Calculated properties

- rhombohedral Pd$_{6}$Ta$_{7}$ (R$\bar{3}$m, rhombohedral): DFT-r2SCAN volume 16 Å³ per atom
- Sc6PtSe2 (P-62m): HISS+SOC density of states within about 0.2 eV of the Fermi level 0.705 states/eV per atom
- trigonal IKO$_{6}$Pt (P312, trigonal): DFT-r2SCAN formation energy -0.9 eV per atom
- trigonal As$_{3}$B$_{2}$Ga$_{2}$Sb (P3m1, trigonal): PET-OMat-S (machine-learned potential) formation energy 0.2 eV per atom
- orthorhombic AsSSc$_{3}$Se (Imm2, orthorhombic): SCAN density of states within about 0.2 eV of the Fermi level 0.448 states/eV per atom
- hexagonal GeIr$_{3}$Mn$_{2}$ (P6$_{3}$/mmc, hexagonal): DFT-HSE06 (remark: not the ground state) net magnetic moment 1.5 μB per atom
- CrCoPt2 (P4/mmm), +3% biaxial strain in the (001) plane: DFT-HSE06 (remark: doubtful: the cells may be in different spin or electronic states, so their differences needn't come from the stated change) net magnetic moment 1.5 μB per atom
- trigonal NbS$_{8}$WZr$_{2}$ (P3m1, trigonal): HSE06+D3(BJ) volume 19 Å³ per atom
- tetragonal BiNi$_{4}$SbSn$_{2}$ (I4/mmm, tetragonal): DFT-PBEsol density of states within about 0.2 eV of the Fermi level 0.648 states/eV per atom
- C4HN5 (P21/c): r²SCAN+D3(BJ) volume 12 Å³ per atom [expt.: volume 12.52 Å³/atom (110 K, diffraction)]
- trigonal CdGa$_{2}$La$_{2}$Zn (P$\bar{3}$m1, trigonal): r²SCAN+rVV10 volume 24 Å³ per atom
- monoclinic Al$_{4}$N$_{3}$P (Cm, monoclinic): DFT-PBEsol volume 13 Å³ per atom